Simulation summary

Within r2SCAN+U, CdF4Fe in No. 65 is found to have a cell volume per atom of 13.7 A^3/atom. Y2SnCl2 in P-3m1 was studied in r2SCAN+rVV10, where its heat of formation equals -1.80 eV/atom. Within PBE, orthorhombic sodium hydroxide is found to have a magnetization M of 0.00 μB/atom. Within r2SCAN+rVV10, matlockite-type bismuth oxide iodide is found to have a cell volume per atom of 24.6 A^3/atom. When it is measured, the volume is 24.16 Å³/atom (diffraction). CaPbF6 in R-3 was studied in r2SCAN+rVV10, where its volumetric mass density equals 4.84 g/cm³, its E_hull (compound itself excluded from the hull) equals 29 meV per atom and its E_coh equals 4.26 eV/atom. Within r2SCAN+U, NiMoO4 in I41md is found to have a volumetric mass density of 5.62 g/cm³. F2H3N3Si2 in No. 43 was studied in r²SCAN, where its volumetric mass density equals 2.13 g/cm³, its E_hull (compound itself excluded from the hull) equals 63 meV per atom and its E_coh equals 4.70 eV/atom. Within r2SCAN+U, F6KMoNi in No. 216 is found to have a magnetization M of 0.56 μB/atom.